| formula | space group | case | theory | result | observed |
|---|---|---|---|---|---|
| cubic TlCoCl$_3$ (thallium cobalt trichloride) | Pm$\bar{3}$m, no. 221 | - | r2SCAN+U+rVV10 | maximum on-site magnetic moment 2.63 μ_B; volume magnetization μ$_{0M}$ 0.00 T; energy by which FM order is favored over the best competing order -90 meV per magnetic atom | - |
| orthorhombic Cd(OH)$_2$ (cadmium hydroxide) | Pmn2$_1$, no. 31 | - | DFT-r2SCAN | formation energy from the elements -1.14 eV atom⁻¹ | Cd(OH)2 (P-3m1): formation enthalpy = -560.7 kJ/mol (298.15 K, precipitated) |
| tetragonal rubidium zinc arsenide (RbZn$_4$As$_3$) | P4/mmm, no. 123 | - | r2SCAN+rVV10 | shear modulus of elasticity 23.6 GPa; E-modulus 59.5 GPa | - |
| greenalite (Fe$_3$Si$_2$O$_5$(OH)$_4$) | P31m, no. 157 | - | r2SCAN+U | formation energy from the elements -1.91 eV atom⁻¹ | - |
| orthorhombic manganese chromium iodide (MnCr$_2$I$_6$) | Pnnm, no. 58 | - | r2SCAN+U+rVV10 | average volume per atom 33.8 Å³/atom | - |
| monoclinic GeSO$_3$F$_4$ | C2, no. 5 | - | DFT-r2SCAN | formation energy from the elements -1.94 eV atom⁻¹ | - |
| monoclinic Zn-In compound ZnIn$_9$ | C2/m, no. 12 | NSP calculation | DFT-r2SCAN | average volume per atom 25.2 Å³/atom | - |
| monoclinic lutetium ruthenium oxide (LuRuO$_4$) | P2/c, no. 13 | - | DFT-r2SCAN | average volume per atom 11.7 Å³/atom | - |
| triclinic europium tin iodide (Eu$_3$SnI$_8$) | P1, no. 1 | - | r2SCAN+U, with Eu²⁺ and U = 5 eV | r2SCAN+U energy of the lowest unoccupied 4f state 10.0 eV; energy position of the topmost occupied 4f state from r²SCAN+U -0.3 eV | - |
| tetragonal cesium calcium rhodium arsenide (CsCaRh$_4$As$_4$) | P4/mmm, no. 123 | - | DFT-r2SCAN | average volume per atom 21.3 Å³/atom | - |
| rhombohedral NH$_4$MnAs$_3$S$_6$ | R3, no. 146 | - | DFT-r2SCAN | average volume per atom 18.4 Å³/atom | volume = 17.63 Å³/atom (93 K, diffraction) |
| half-Heusler ScPtSb | - | - | DFT-r2SCAN | ρ 9.38 g/cm^3; decomposition energy (negative if stable) -271 meV/atom; cohesive energy (E$_{coh}$) 5.39 eV atom⁻¹ | - |